| compound | symmetry | case | lab value | method | remark | result |
|---|---|---|---|---|---|---|
| trigonal N3TiZr2 | P-3m1 | - | - | PBEsol | - | near-Fermi-level density of states (DOS, window half-width ≈ 0.2 eV) 0.340 states/eV per atom |
| LaTiO2S | P4/mmm | - | - | WC | - | near-Fermi-level density of states (DOS, window half-width ≈ 0.2 eV) 0.393 states/eV per atom |
| L12 Ni3Ti | Pm-3m | - | - | LDA | doubtful: the average over energy may be far from the value at the Fermi level itself, and can even change the other way | near-Fermi-level density of states (DOS, window half-width ≈ 0.2 eV) 0.462 states/eV per atom; ⟨vF⟩ 2.025 10⁵ m/s |
| orthorhombic ordered Hf0.5Ti0.5Si | Cmmm | - | - | revTPSS | - | near-Fermi-level density of states (DOS, window half-width ≈ 0.2 eV) 0.524 states/eV per atom |
| tetragonal As2Cu3Pt | P-4m2 | - | - | WC | - | near-Fermi-level density of states (DOS, window half-width ≈ 0.2 eV) 0.386 states/eV per atom |
| trigonal CMoNZr | P3m1 | +1.5% [0001] uniaxial strain | - | r2SCAN+rVV10 | - | near-Fermi-level density of states (DOS, window half-width ≈ 0.2 eV) 0.737 states/eV per atom; ⟨vF⟩ 3.017 10⁵ m/s |
| InGa2NAs2 | P3m1 | - | - | PBE+D3(BJ) | - | near-Fermi-level density of states (DOS, window half-width ≈ 0.2 eV) 0.123 states/eV per atom |
| TaCoRe | P3m1 | - | - | PBE | - | near-Fermi-level density of states (DOS, window half-width ≈ 0.2 eV) 1.001 states/eV per atom; ⟨vF⟩ 3.218 10⁵ m/s; spin polarisation in the vicinity of the Fermi level -48.66 %; largest local spin magnetic moment μ_spin 1.700 μB |
| B2 AgMg | Pm-3m | - | C11 = 83.8 GPa (single crystal, 300 K, ultrasonic pulse-echo), C12 = 59.3 GPa (beta', single crystal, 77 K) | PBE | - | near-Fermi-level density of states (DOS, window half-width ≈ 0.2 eV) 0.294 states/eV per atom; ⟨vF⟩ 12.78 10⁵ m/s; shear modulus (VRH average) 27.72 GPa; Young's modulus (Voigt–Reuss–Hill average) 72.72 GPa; stiffness matrix element C11 79.75 GPa; stiffness matrix element C12 56.58 GPa |
| hexagonal AlNiY | P-62m | - | - | r2SCAN+rVV10 | - | near-Fermi-level density of states (DOS, window half-width ≈ 0.2 eV) 0.702 states/eV per atom |
| orthorhombic HfMo2NbW2 | Imm2 | in the HfZrW2Mo2 lattice | - | PBEsol | - | near-Fermi-level density of states (DOS, window half-width ≈ 0.2 eV) 0.565 states/eV per atom |
| ReTe2 | - | sheet | - | PBEsol | - | near-Fermi-level density of states (DOS, window half-width ≈ 0.2 eV) 0.627 states/eV per atom |